Task: estimate the r2SCAN result for Cl substituting for Te (next to 2 Pb and 4 Sn) in PbSn3Te4 [Cmmm] (1 in 16).
Answer: a-axis length 9.041 angstrom, unit-cell parameter b 12.83 angstrom, c-axis length 4.535 angstrom, average nearest-neighbor distance at the 6-coordinate dopant site 3.229 angstrom and per-atom volume change ΔV/V0 -0.298 %

Task: estimate the HSE06 result for Mg2Nb2O7 (110) [C2/m] (5.2 Å thick film).
Answer: calculated Eg^dir 5.377 eV

Task: estimate the r2SCAN result for Ba2IrNiZn6 (10-10) [R-3m] (7.6 Å thick film).
Answer: γ_surf 0.96 J/m²

Q: What does BEEF-vdW give for a tin substitutional on germanium (Sn_Ge) in MnGaGe [P4/nmm] (substituted fraction x = 1/8)?
A: The mean density of states in a window of roughly ±0.4 eV centred on EF is 0.567 states/eV per atom, the spin polarization around the Fermi energy is 6.28 %, the total spin magnetic moment of the cell is 18.48 μB and the largest on-site spin moment is 2.512 μB.

Task: estimate the HSE06 result for an aluminum substitutional on silicon (Al_Si) in Hf2PdSi2 [Immm] (substituted fraction x = 1/16).
Answer: mean density of states in a window of roughly ±0.4 eV centred on EF 0.417 states/eV per atom

Task: estimate the SOGGA result for the (100) surface of ScZrSi [P4/nmm] (16.0 Å film) (remark: doubtful: it includes the strain energy of another functional's geometry).
Answer: γ_surf 1.76 J/m²

Q: What does MACE-MPA-0 (machine-learned potential) give for CaIrO3 [Cmcm]?
A: The V/N is 11.6 A^3/atom.
When it is measured, the volume is 11.34 Å³/atom (diffraction).

Task: estimate the HSE06 result for Ga3AlPAs3 (11-20) [P3m1] (9.9 Å thick film).
Answer: γ_surf 0.64 J/m²